Calculated properties

triclinic ordered Ga₀.₅Al₀.₅P (P1), Ga-site Sn (site 2 of 3), 1 in every 6 substituted
functional: DFT (PBE)
lattice constant a: 3.932 Å
lattice constant b: 6.413 Å
lattice constant c: 10.35 Å
mean distance from the doped site to its 4 nearest neighbours: 2.576 Å
change in volume per atom: 2.499 %

rhombohedral ordered Sn₀.₂₅Si₀.₂₅Ge₀.₅ (R3m), Ge-site C (next to 1 Si and 3 Sn), doped with 25% carbon
functional: DFT (PBEsol)
lattice constant a: 3.908 Å
lattice constant c: 38.92 Å
mean distance from the doped site to its 4 nearest neighbours: 2.230 Å
change in volume per atom: -13.42 %

MgZn2-type ScOs₂
functional: r2SCAN meta-GGA
lattice constant a: 5.170 Å
lattice constant c: 8.562 Å
expt.: a = 5.179, c = 8.484 Å (C14)

MgAgAs-type LuNiSb
functional: DFT (PBEsol)
lattice constant a: 6.175 Å
density: 10.03 g/cm³
mean distance to the nearest neighbour: 2.674 Å
shortest distance between two atoms: 2.674 Å
expt.: a = 6.226 Å (295 K, powder X-ray diffraction)

orthorhombic Mg₃Cd₂Zn₃S₈ (Cmm2)
functional: r2SCAN meta-GGA
lattice constant a: 7.923 Å
lattice constant b: 7.924 Å
lattice constant c: 11.24 Å
density: 3.531 g/cm³
mean distance to the nearest neighbour: 2.402 Å
mean distance from Zn to its 4 nearest neighbours: 2.356 Å

rhombohedral ordered PbS₀.₆Se₀.₄ (R3̄m)
functional: DFT (PBEsol)
lattice constant a: 4.230 Å
lattice constant c: 51.79 Å

rhombohedral Zr₂RuFeSe₂ (R3m)
functional: DFT (PBE)
lattice constant a: 4.223 Å
lattice constant c: 20.82 Å

hexagonal TaMo₃S₈ (P6̄m2), S-site As (site 1 of 4), 1 in every 24 substituted
functional: r2SCAN+D3(BJ)
lattice constant a: 3.208 Å
lattice constant c: 24.67 Å
mean distance from the doped site to its 3 nearest neighbours: 2.606 Å
change in volume per atom: 0.431 %

rhombohedral nickel subsulfide (R32)
functional: DFT (PBE)
lattice constant a: 5.725 Å
lattice constant c: 7.132 Å
density: 5.911 g/cm³
mean distance to the nearest neighbour: 2.255 Å
shortest distance between two atoms: 2.255 Å
expt.: a = 5.746, c = 7.134 Å (heazelwoodite, rhombohedral), density = 5.82 g/cm³ (heazlewoodite, directly measured, natural mineral)

rhombohedral ordered Al₀.₅In₀.₅N (R3m), N-site C (next to 3 Al and 1 In), doped with 7.14% carbon
functional: DFT (PBEsol)
lattice constant a: 3.301 Å
lattice constant c: 16.46 Å
mean distance from the doped site to its 4 nearest neighbours: 2.042 Å
change in volume per atom: 0.707 %

bcc indium, As on a lattice site, 1 in every 32 substituted
functional: DFT (PBE)
lattice constant a: 3.802 Å
mean distance from the doped site to its 8 nearest neighbours: 3.075 Å
change in volume per atom: -0.656 %

HfZr2CN2 (P-3m1), P substituting for C, 1 in 4
functional: r2SCAN meta-GGA
lattice constant a: 3.298 Å
lattice constant c: 8.075 Å
mean distance from the doped site to its 6 nearest neighbours: 2.452 Å
change in volume per atom: 3.477 %

Sn₂H, free-standing 2D crystal
functional: DFT (PBE)
lattice constant a: 4.700 Å
lattice constant b: 6.647 Å
height between the outermost atoms: 9.774 Å

trigonal TaMoSe₂Te₂ (P3m1)
functional: r2SCAN+D3(BJ)
lattice constant a: 3.493 Å
lattice constant c: 13.52 Å

Cu3Sn (Pmmn)
functional: DFT (PBE)
lattice constant a: 4.322 Å
lattice constant b: 5.490 Å
lattice constant c: 4.927 Å
density: 8.788 g/cm³
mean distance to the nearest neighbour: 2.639 Å
mean distance from Sn to its 12 nearest neighbours: 2.776 Å
expt.: a = 4.32, b = 5.49, c = 4.74 Å (diffraction, on the paper's own axes), density = 8.9 g/cm³ (orthorhombic Cu3Ti type)

monoclinic ordered InP₀.₄As₀.₆ (Cm)
functional: DFT (PBEsol)
lattice constant a: 7.340 Å
lattice constant b: 4.240 Å
lattice constant c: 17.51 Å

monoclinic ordered Al₀.₂Ga₀.₈Sb (Cm)
functional: DFT (PBEsol)
lattice constant a: 7.482 Å
lattice constant b: 4.350 Å
lattice constant c: 17.80 Å
density: 5.294 g/cm³
mean distance to the nearest neighbour: 2.645 Å
mean distance from Al to its 4 nearest neighbours: 2.659 Å

cubic Sr₃CdF₈ (Pm3̄m), Cd-site Ca, 1 in every 4 substituted
functional: DFT (PBE)
lattice constant a: 5.769 Å
mean distance from the doped site to its 8 nearest neighbours: 2.444 Å
change in volume per atom: 0.162 %

InGaZnO4 (R3m), under +0.8% of biaxial strain in the (0001) plane (on the ordered crystal's own axes)
functional: DFT (PBE)
lattice constant a: 3.383 Å
lattice constant c: 25.91 Å

rhombohedral BiSb₃Se₂Te₄ (R3m), Sb-site Sn (site 1 of 3), doped with 11.1% tin
functional: PBE+D3(BJ)
lattice constant a: 4.214 Å
lattice constant c: 58.71 Å
mean distance from the doped site to its 6 nearest neighbours: 3.074 Å
change in volume per atom: -0.121 %

β-silicon nitride, N-site O (site 1 of 2), 1 in every 16 substituted
functional: DFT (PBEsol)
lattice constant a: 7.580 Å
lattice constant c: 2.968 Å
mean distance from the doped site to its 3 nearest neighbours: 1.802 Å
change in volume per atom: 0.647 %

marcasite-type RuP2 (Pnnm), Mn substituting for Ru, 1 in 8
functional: DFT (PBE)
lattice constant a: 5.136 Å
lattice constant b: 5.917 Å
lattice constant c: 2.873 Å
mean distance from the doped site to its 6 nearest neighbours: 2.328 Å
change in volume per atom: -1.070 %

hexagonal Sc₂CuS₃Se (P6̄m2), Se-site Sb, 1 in every 4 substituted
functional: PBE+D3(BJ)
lattice constant a: 3.765 Å
lattice constant c: 11.98 Å
mean distance from the doped site to its 6 nearest neighbours: 2.887 Å
change in volume per atom: 0.662 %

rock salt zirconium nitride (Fm3̄m), N-site O, 1 in every 27 substituted
functional: DFT (PBEsol)
lattice constant a: 4.551 Å
mean distance from the doped site to its 6 nearest neighbours: 2.341 Å
change in volume per atom: 0.005 %

trigonal MgCd₂ZnO₄ (P3m1)
functional: DFT (PBEsol)
lattice constant a: 3.388 Å
lattice constant c: 11.25 Å

trigonal MoSi₄C₅ (P3m1)
functional: r2SCAN meta-GGA
lattice constant a: 3.091 Å
lattice constant c: 13.10 Å

tetragonal B₃P₂As (I4̄m2)
functional: DFT (PBEsol)
lattice constant a: 3.256 Å
lattice constant c: 13.83 Å
density: 3.836 g/cm³
mean distance to the nearest neighbour: 1.981 Å
mean distance from As to its 4 nearest neighbours: 2.041 Å

rhombohedral SnSi₅C₆ (R3), Si-site In (site 1 of 3), doped with 20% indium
functional: DFT (PBEsol)
lattice constant a: 5.590 Å
lattice constant c: 16.12 Å
mean distance from the doped site to its 4 nearest neighbours: 2.156 Å
change in volume per atom: 8.216 %

orthorhombic CdSn₅O₆ (Pmm2), Sn-site Sb (site 2 of 3), 1 in every 10 substituted
functional: DFT (PBE)
lattice constant a: 3.850 Å
lattice constant b: 11.63 Å
lattice constant c: 4.889 Å
mean distance from the doped site to its 4 nearest neighbours: 2.111 Å
change in volume per atom: -2.259 %

trigonal LaY₂N₃ (P3̄m1), N-site O (next to 3 La and 3 Y), 1 in every 12 substituted
functional: DFT (PBEsol)
lattice constant a: 3.505 Å
lattice constant c: 8.677 Å
mean distance from the doped site to its 6 nearest neighbours: 2.531 Å
change in volume per atom: -0.838 %

Mo2Pt3Au3 (P4mm), Zn substituting for Au (next to 4 Au, 4 Mo and 4 Pt), 8.33% Zn
functional: DFT (PBE)
lattice constant a: 3.978 Å
lattice constant c: 8.287 Å
mean distance from the doped site to its 12 nearest neighbours: 2.831 Å
change in volume per atom: -0.507 %

orthorhombic silver nitrite (Imm2), N-site Si, 1 in every 8 substituted
functional: r2SCAN+D3(BJ)
lattice constant a: 3.271 Å
lattice constant b: 6.332 Å
lattice constant c: 5.178 Å
mean distance from the doped site to its 2 nearest neighbours: 1.596 Å
change in volume per atom: 2.887 %